| Formula | Space group | Case | Theory | Remark | Result | experimental value |
|---|---|---|---|---|---|---|
| Li2O | Fm-3m | neutral Li vacancy, 48-atom cell, Li-rich | SevenNet-l3i5+D3(BJ) (machine-learned potential) | - | defect formation energy 3.4 eV | - |
| Sb₂SnZn | - | slab cut parallel to the (001) plane, around 14 angstroms thick, outermost antimony swapped out for arsenic | DFT-HSE06 | - | calculated VBM–CBM gap 0.0 eV | - |
| trigonal Ga₂SeTe | P3m1, no. 156 | 2D form, thickness 1 layer | PBE+D3 | doubtful: it includes the strain energy of another functional's geometry | formation energy per atom -0.4 eV per atom | - |
| hexagonal HfNi₂Sb | P6₃/mmc, no. 194 | - | WC | - | mean density of states in a window of roughly ±0.2 eV centred on EF 0.700 states/eV per atom | - |
| monoclinic C₅TiZr₄ | C2/m, no. 12 | - | DFT-PBE | - | calculated VBM–CBM gap 0.0 eV | - |
| AlB2-type CrB2 | P6/mmm | (11-20) surface, 4.4 Å film | DFT-PBEsol | - | calculated VBM–CBM gap 0.0 eV | bulk CrB2 (P6/mmm): band gap = 0 eV (a metal, no gap) |
| monoclinic GaInO₃ | - | (001) surface plane, d_slab = 11.8 Å | DFT-PBE | - | ionization energy 6.5 eV | - |
| Ag2CuSn | Pmn21 | - | DFT-PBE | doubtful: it includes the strain energy of another functional's geometry | formation energy per atom 0.1 eV per atom | - |
| rhombohedral AlGa₂InO₆ | R3, no. 146 | Si at the Ga position (SiGa) (site 2 of 2), substitution level 1/8 | DFT-PBE | doubtful: it includes the strain energy of another functional's geometry | substitutional energy -0.7 eV | - |
| Cd2TiSnO6 | R3 | neutral Ti vacancy, 40-atom cell | LAK | - | total spin moment per cell 4 Bohr magnetons; max. atomic spin moment ms 0.630 Bohr magnetons | - |
| zinc-blende CdSe | F-43m, no. 216 | - | DFT-PBE | - | bulk modulus 45 GPa | CdSe (wurtzite, P63mc): bulk modulus = 53 GPa |
| MgZnO2 | R-3m | neutral Mg vacancy, under -1.5% of biaxial strain in the (0001) plane ({111} on the underlying cubic axes), 28-atom cell | DFT (LDA) | - | calculated largest energy gap near the Fermi level 2.674 eV; calculated gap between the highest occupied and lowest unoccupied levels 0.000 eV | Mg0.5Zn0.5O (alloy): band gap = 4.5 eV (film) |